crystal	symmetry	functional	remark	calculated energy band gap [eV]	observed
CaYMg17	R3m	r2SCAN	-	0.00	-
NiZn₃	No. 8	r2SCAN	-	0.00	-
Ca₄Mg₂NaS₈Sc	No. 12	DD-r2SCANH	-	3.95	-
Be₂PoTe	No. 122	r2SCAN	-	2.08	-
CrTiMoO8	P21/m	HSE06	-	3.10	-
LiHoTe2	I41/amd	r2SCAN	4f levels left out	1.28	-
BrCuHgTe	No. 51	HSE06+D3	-	1.97	-
CuYZn	No. 62	r2SCAN	-	0.00	-
CaHgMo₂O₈	No. 14	HSE06	-	4.09	-
cesium tungstate (Cs₂WO₄)	No. 42	HSE06	-	5.99	-
ReTcC	P63mc	r2SCAN	-	0.00	-
Ag₇As₁₆BeHgIn₂₃Se₁₆	No. 1	HSEsol	-	0.42	-
disodium cyanamide (Na₂CN₂)	No. 12	GW (G0W0 from r2SCAN)	-	6.08	-
CuScS2	C2/m	DD-r2SCANH with spin-orbit coupling	-	1.91	CuScS2 (P3m1): band gap 2.05 eV (powder, diffuse reflection spectroscopy)
HgK₂	No. 194	HSE06	-	0.00	-
Hg₇LiMg₇S₈Se₈Tc	No. 6	r2SCAN+rVV10	-	0.18	-
BaCH₄	No. 62	r2SCAN	-	3.01	-
Lu₄O₃₅STa₁₂	No. 8	r2SCANh	-	2.98	-
Fe₁₆Hf₃Sc₄Zr	No. 215	r2SCAN	-	0.00	-
CuGdKO₆W	No. 4	HSE06	-	3.67	-
lithium niobite (LiNbO₂)	-	HSE06	-	2.40	-
CuGe₁₂P₃Si₁₆	No. 1	HSE06	-	0.59	-
iron orthosilicate (Fe₂SiO₄)	No. 148	r2SCAN+U	-	2.06	-
BaGd₇HO₁₅Sc₈	No. 8	r2SCAN	-	0.54	-
BiNaO₄Ti	No. 29	HSE06	-	3.87	-
Ba₂Ga₃Se₆Te₂Tl	No. 10	HSE06	-	1.39	-
AlB₂Co₂	No. 12	r2SCAN	-	0.00	-
LaNiO₃	No. 11	HSE06	-	2.45	LaNiO3 (R-3c): band gap 0 eV (a metal, no gap)
Al₄F₂₄InK₂Na₃Rb₆	No. 166	HSE06	-	4.97	-
BeNa₂Se₄Si	No. 82	r2SCAN	-	3.35	-
CsLu₂NaTe₄	No. 194	HSE06	-	1.91	-
TiBBi	Cmmm	r2SCAN	-	0.00	-